- ZrSe3 (P21/m), +1% biaxial strain in the (001) plane: HSE06+D3(BJ) calculated lowest direct bandgap 1.506 eV
- triclinic C5H9NO6S (No. 2), +3% uniaxial strain along [001], other dimensions held: r2SCAN+D4 calculated lowest direct bandgap 3.689 eV
- rhombohedral caesium iodate (CsIO3) (No. 160), -0.8% biaxial strain in the (0001) plane: HSE06@PBE calculated lowest direct bandgap 4.101 eV [lab value: unstrained CsIO3 (R3m): band gap 4.2 eV (powder)]
- rhombohedral HfTiSnS6 (No. 148), +2.25% uniaxial strain along [11-20], other dimensions held: HSE06+D3 calculated lowest direct bandgap 1.503 eV, E(ε) − E(0) 3.878 meV per atom, tension-positive uniaxial stress 2.656 GPa
- InGa3BP5 (R3m), -1.5% biaxial strain in the (11-20) plane: r2SCAN meta-GGA calculated lowest direct bandgap 0.316 eV
- monoclinic Ti4SnS10 (No. 12), on the lattice of Hf4SnS10: SCAN calculated lowest direct bandgap 0.759 eV
- monoclinic Ga3Al5PAs7 (No. 6), -0.8% uniaxial strain along [001]: HSEsol calculated lowest direct bandgap 1.809 eV
- trigonal HfSn3S8 (No. 156): rev-vdW-DF2 calculated lowest direct bandgap 1.461 eV
- ZnTiCl6 (R-3): DFT-LDA calculated lowest direct bandgap 1.872 eV
- monoclinic C6H6N2O4Se (No. 9), on the lattice of C6H6N2O4S: HSE06+D3 calculated lowest direct bandgap 3.824 eV
- triclinic C9H8BrNO (No. 2), at 8 GPa: r2SCAN0 calculated lowest direct bandgap 4.669 eV
- rhombohedral Cs4RbCuSb2 (No. 166), +1% uniaxial strain along [1-100]: HSE06 hybrid DFT calculated lowest direct bandgap 1.499 eV, E(ε) − E(0) 0.064 meV per atom, tension-positive uniaxial stress 0.061 GPa